Calculated properties

## orthorhombic ordered Sn0.6Ge0.4 (Imm2, #44), under 2 GPa
r²SCAN results
calculated band gap: 0.0 eV

## orthorhombic SiH3Br (Pmn21, #31)
r²SCAN results
calculated min. direct gap: 5.033 eV

## trigonal In3NPAs (P3m1, #156), under 1 GPa
GGA-PBEsol results
D(E) averaged from about 0.2 eV below to about 0.2 eV above EF: 0.121 states/eV per atom

## Cu3TaS3Te (R3m), +3.38% shear strain between [0001] and [1-100]
r²SCAN results
lowest zone-centre optic mode frequency (negative when imaginary): 78.77 cm-1

## orthorhombic In2Ga4PAs5 (Pmm2, #25)
PET-MAD-S 1.6 (machine-learned potential) results
bulk modulus K: 62 GPa

## rhombohedral HgAlPSe (R3m, #160)
PET-OMat-S (machine-learned potential) results
lowest zone-centre optic mode frequency (negative when imaginary): 46.69 cm-1
average lattice thermal conductivity at room temperature: 2.891 W/m·K
phonon thermal conductivity κph in the plane normal to c at room temperature: 3.345 W/m·K
κL along the c axis at room temperature: 1.982 W/m·K
mean phonon thermal conductivity κph at room temperature, excluding phonon-isotope scattering: 2.905 W/m·K

## YScCuAg (F-43m)
GGA-PBEsol results
bulk modulus K: 85 GPa

## orthorhombic HfNb2WN4 (Pmm2, #25)
r²SCAN results
cell parameter a: 2.964 Å
b lattice parameter: 5.647 Å
unit-cell parameter c: 5.123 Å
ρ_calc: 11.70 g cm⁻³
average nearest-neighbour interatomic distance: 2.182 Å

## 2H-ScCuO2 (P63/mmc), -1% uniaxial strain along [0001]
HSE results
calculated band gap: 3.7 eV
experiment: unstrained ScCuO2 (phase not stated): optical gap 3.3 eV

## hexagonal MoIr (P-6m2, #187)
r²SCAN+SOC results
D(E) averaged from about 0.2 eV below to about 0.2 eV above EF: 0.741 states/eV per atom
mean Fermi speed: 5.893 10⁵ m/s

## Ti3Ru (Immm), +1% biaxial strain in the (001) plane
PET-MAD-S 1.6 (machine-learned potential) results
cell volume per atom: 16 Å3/atom

## hexagonal VB2
r²SCAN results
cell volume per atom: 8 Å3/atom
experiment: volume 7.82 Å³/atom (diffraction)

## In6GaAlAs8 (R3m), on the lattice of In6GaAlP8
HISS+SOC results
calculated min. direct gap: 1.131 eV

## rhombohedral GaAl2B2P5 (R3m, #160)
PET-OMat-S (machine-learned potential) results
bulk modulus K: 99 GPa

## orthorhombic Cu3Al5 (Amm2, #38)
HSE results
calculated band gap: 0.0 eV

## Pd (Fm-3m), +0.8% uniaxial strain along [111]
rSCAN results
D(E) averaged from about 0.2 eV below to about 0.2 eV above EF: 2.165 states/eV per atom
mean Fermi speed: 2.920 10⁵ m/s
free-carrier plasma energy averaged over all directions: 7.319 eV
unscreened plasma energy in the basal plane: 7.389 eV
ωp ∥ c: 7.179 eV
(ρλ)_avg over directions: 4.449 10⁻¹⁶ Ω m²
experiment: unstrained Pd (Fm-3m): plasma energy 6.5 eV (crystalline, Drude fit), plasma energy 5.46 eV (Drude fit by eye to infrared optical constants), plasma energy 5.67 eV (from infrared Drude fit, optical)